Calculated properties

## SrTeO3 (R3m, no. 160)
DFT (r2SCAN) results
cell volume per atom: 18.3 Å³ per atom
observed: SrTeO3 (C2): volume = 17.89 Å³/atom (295 K, diffraction)

## Co2O(SeO4)Cl (P21/m, no. 11)
r2SCAN+U results
cell volume per atom: 14.4 Å³ per atom

## RbAgO (I4/mmm)
DFT (r2SCAN) results
cell volume per atom: 24.4 Å³ per atom
observed: volume = 23.74 Å³/atom (diffraction)

## BaCu2F6 (I422, no. 97)
hybrid DFT (HSE06) results
cell volume per atom: 15.0 Å³ per atom

## LiCrV2O4 (Cmmm)
r2SCAN+U results
cell volume per atom: 9.6 Å³ per atom

## KOsO3F3 (R3, no. 146)
r2SCAN+rVV10 results
cell volume per atom: 14.1 Å³ per atom

## YCrB4 (Pbam), no spin
DFT (r2SCAN) results
cell volume per atom: 9.7 Å³ per atom
observed: YCrB4 (Pbam): volume = 9.87 Å³/atom (diffraction)

## Th2ReOs3 (Amm2, no. 38)
DFT (r2SCAN) results
cell volume per atom: 19.2 Å³ per atom